First-principles data

InTiGa$_2$ (P4/mmm, No. 123)
functional: AM05
cell volume per atom: 17 Å³ per atom

Pb$_3$CdSnTe$_5$ (R3m, No. 160)
functional: DFT (r2SCAN)
bulk elastic modulus: 45 GPa

SrAgO$_2$ (C2/m, No. 12)
functional: DFT (r2SCAN)
remark: doubtful
ε$_s$: 17

YTiBr2Cl4 (P1)
functional: r2SCAN0
calculated band gap E$_g$: 4.0 eV

wurtzite ZnSe (P63mc)
functional: WC
cell volume per atom: 23 Å³ per atom
lab value: volume = 22.39 Å³/atom (diffraction)

LaLuV2O8 (I-4m2)
functional: DFT-PBEsol
calculated E$_g$^dir: 2.980 eV

MgSc$_2$HfO$_6$ (R$\bar{3}$, No. 148)
functional: DFT (LDA)
remark: doubtful
reciprocal of the direction-averaged inverse hole effective mass: 2.927 m0

α-quartz GeO2 (P3121), -3% biaxial strain in the (0001) plane
functional: r2SCAN+D3(BJ)
cell volume per atom: 13 Å³ per atom
lab value: unstrained GeO2 (P3121): volume = 13.54 Å³/atom (298 K, diffraction)

RhPdCuAl (F$\bar{4}$3m, No. 216), +3% biaxial strain in the (111) plane
functional: DFT (r2SCAN)
remark: without LO-TO splitting
ω$_{max}$(Γ): 309 cm⁻¹

CuGa$_2$AsTe$_2$ (I$\bar{4}$m2, No. 119)
functional: HISS
calculated band gap E$_g$: 1.3 eV

Sn$_7$Se$_2$Te$_5$ (C2/m, No. 12)
functional: MACE-MPA-0 (machine-learned potential)
formation energy from the elements: -0.3 eV atom⁻¹

ordered Ta$_{0.75}$Nb$_{0.25}$VAl (Pmm2, No. 25)
functional: DFT-PBEsol
polycrystalline longitudinal elastic wave velocity v$_l$: 5.993 km/s
transverse wave speed c$_T$ in a polycrystalline solid: 3.361 km/s
Debye temperature from elastic constants: 450.0 K

HfSn$_4$Se$_9$Te (P3m1, No. 156)
functional: optB88-vdW
cell volume per atom: 28 Å³ per atom

HfZr$_2$Co$_6$Sn$_3$ (Immm, No. 71)
functional: DFT-PBEsol
cell volume per atom: 15 Å³ per atom

PdPt$_3$Zn$_4$ (P4/mmm, No. 123)
functional: hybrid DFT (HSE06)
lowest q = 0 optical phonon frequency ν$_{opt}$ (minus sign if imaginary): 53.37 cm⁻¹

SbAlO$_2$S (P4mm, No. 99)
functional: DFT (LDA)
remark: without LO-TO splitting
ω$_{max}$(Γ): 612 cm⁻¹

Y$_2$PTe (C2/m, No. 12)
functional: DFT (r2SCAN)
electronic DOS in a window of about ±0.4 eV centered on the Fermi energy: 0.348 states/eV per atom

AgScSe$_2$ (I$\bar{4}$2d, No. 122)
functional: DFT-PBEsol
remark: without LO-TO splitting
ω$_{max}$(Γ): 280 cm⁻¹

LaPtSb (F-43m)
functional: DFT-PBEsol
G$_{VRH}$: 33.06 GPa
E$_{Hill}$: 89.06 GPa
elastic stiffness c11: 167.1 GPa
elastic stiffness c12: 61.83 GPa
elastic stiffness c44: 24.00 GPa

InAl$_2$Bi$_3$ (Imm2, No. 44), on the lattice of InAl2Sb3
functional: hybrid DFT (HSE06)
calculated E$_g$^dir: 0.271 eV

half-Heusler LuNiSb (F-43m)
functional: DFT-PBEsol
a: 6.184 Å
calculated density: 9.983 g/cm³
average nearest-neighbour interatomic distance: 2.678 Å
minimum first-shell distance around Lu: 2.678 Å
longest Lu bond length in the first coordination shell: 2.678 Å
lab value: a = 6.219 Å (diffraction)

ZrTi$_2$N (Cmmm, No. 65), on the lattice of ZrTi2O
functional: DFT (r2SCAN)
room-temperature resistivity: 19 μΩ-cm

BaHgSe$_2$ (Amm2, No. 38), +2% uniaxial strain along [100], other dimensions held
functional: PET-MAD-S 1.6 (machine-learned potential)
total energy per atom referenced to zero strain: 2.257 meV atom⁻¹
σ$_{uniaxial}$ (tensile > 0): 1.136 GPa

ScTaC$_2$ (R3m, No. 160)
functional: hybrid DFT (HSE06)
remark: doubtful: it includes the strain energy of another functional's geometry
formation energy from the elements: -0.4 eV atom⁻¹

AlIn3S4Se2 (Cm)
functional: r2SCAN+D4
remark: doubtful: it includes the strain energy of another functional's geometry
formation energy from the elements: -0.8 eV atom⁻¹

RhTeS$_2$ (C2/m, No. 12)
functional: hybrid DFT (HSE06)
cell volume per atom: 21 Å³ per atom

tau-MnAl, +1% uniaxial strain along [100]
functional: DFT-PBEsol
electronic DOS in a window of about ±0.2 eV centered on the Fermi energy: 0.545 states/eV per atom
mean Fermi velocity ⟨v$_F$⟩: 4.553 10⁵ m/s
spin polarization ratio near the Fermi energy: -40.59 %
largest atomic spin magnetic moment: 2.304 μ_B
total energy per atom referenced to zero strain: 0.869 meV atom⁻¹
σ$_{uniaxial}$ (tensile > 0): 2.049 GPa
lab value: unstrained MnAl (τ, P4/mmm): ordered moment = 1.94 μB (for Mn)

MgPb$_2$SnSe$_2$S$_2$ (P2/m, No. 10)
functional: MACE-MPA-0 (machine-learned potential)
remark: doubtful: the cell and its end members may not have kept one structure
mixing enthalpy with respect to P2/m MgPb$_2$SnS$_4$ and P2/m MgPb$_2$SnSe$_4$: 13.68 meV atom⁻¹

rock-salt TaC (Fm$\bar{3}$m, No. 225), -1.5% biaxial strain in the (110) plane
functional: DFT-PBEsol
cell volume per atom: 11 Å³ per atom
lab value: unstrained TaC (Fm-3m): volume = 11.04 Å³/atom (diffraction)

Ta$_4$WRu$_3$ (P4/mmm, No. 123)
functional: DFT (LDA)
electronic DOS in a window of about ±0.2 eV centered on the Fermi energy: 0.931 states/eV per atom

Ca$_2$Al$_2$In (Immm, No. 71)
functional: DFT (r2SCAN)
formation energy from the elements: -0.3 eV atom⁻¹

Mg$_3$VRh$_4$ (R$\bar{3}$m, No. 166)
functional: PET-MAD-S 1.6 (machine-learned potential)
formation energy from the elements: -0.6 eV atom⁻¹